Simulation summary

Formula; Space group; System; Functional; Remark; Result; experimental value
Cu3CdO4; R-3m; -; r²SCAN; -; volume 10 Å³/atom; -
Cs2LiTiCl6; P-3m1; -; SevenNet-0 (machine-learned potential); -; formation energy -1.9 eV/atom; -
Ir6CoNi; C2/m; parallel spins; LDA; -; "density of states within about 0.4 eV of the Fermi level 1.189 states/eV per atom; largest spin moment on one atom 0.002 μB"; -
CoNiAl2; Fm-3m; -; AM05; -; lowest optical phonon at the zone centre (negative if imaginary) 195.5 cm⁻¹; -
C4H5N3O5; P-1; (001) in-plane biaxial strain of -2.4%; r2SCAN+D3(BJ); -; computed band gap 2.8 eV; -
CsBe4As2P; C2/m; -; GGA-PBEsol; doubtful: it relaxed to a cell whose proportions differ from the given one's by over 8%; density of states within about 0.2 eV of the Fermi level 0.074 states/eV per atom; -
InAuAs2; C2/m; -; GGA-PBEsol; -; "density of states within about 0.2 eV of the Fermi level 0.241 states/eV per atom; mean Fermi velocity 9.211 10⁵ m/s"; -
NaCaIrH6; P4/nmm; +0.8% biaxial strain in the (001) plane; GGA-PBEsol; -; "energy relative to the unstrained cell 0.352 meV/atom; mean in-plane stress, positive in tension 0.738 GPa"; -
CoPtNi4; C2/m; -; GGA-PBEsol; -; magnetic moment 0.8 μB/atom; -
CH2ClI; Pna21; under 2 GPa pressure; r2SCAN+D3(BJ); -; volume 17 Å³/atom; CH2ClI (Pna21) at ambient pressure: volume = 20.71 Å³/atom (180 K, diffraction)
Nb2WTiO8; Cmmm; -; WC; -; volume 11 Å³/atom; -
Sc6IrCo5; Cmmm; +1.5% [001] uniaxial strain; PBEsol+DMFT; -; "largest lasting moment of a d shell in the paramagnet 0.252 μB; largest instantaneous moment of a d shell 1.420 μB; mass enhancement of the quasiparticles 1.461"; -
Sc3CoAg2; P4/mmm; -; GGA-PBEsol; -; volume 18 Å³/atom; -
Pb3Cd2S5; R3m; -; r2SCAN+rVV10; -; hole mass (harmonic mean over directions) 0.873 m_e; -
In2PbMnCl6; R-3; -; GGA-PBEsol; -; volume 28 Å³/atom; -
FeCuSe3; R-3; -; HSEsol; -; computed band gap 0.0 eV; -
La2Ni4ZnTl3; P-4m2; -; vdW-DF; doubtful: it includes the strain energy of another functional's geometry; formation energy 0.0 eV/atom; -
PbZn3SSe3; P3m1; -; MS0; -; electron effective mass 0.83 m_e; -
ScAl6GaAs8; P3m1; -; r²SCAN; -; electron effective mass 2.32 m_e; -
Ag2RuBr6; R-3; -; GGA-PBEsol; -; computed band gap 0.0 eV; -
In3Al2PSb4; Cm; +1.5% shear strain between [010] and [001]; GGA-PBEsol; -; "energy relative to the unstrained cell 0.483 meV/atom; shear stress 0.343 GPa"; -
Fe2InSi; P4/mmm; -; GGA-PBEsol; -; magnetic moment 0.4 μB/atom; -
Ge5Si2; R3m; under 3 GPa pressure; r²SCAN; -; hole mass (harmonic mean over directions) 0.121 m_e; -
Al2Ga2N2PAs; Amm2; Amm2 chemical order, 50% hetero-pairs; r²SCAN; -; "density of states within about 0.4 eV of the Fermi level 0.078 states/eV per atom; energy relative to the Cm order 0.758 meV/atom"; -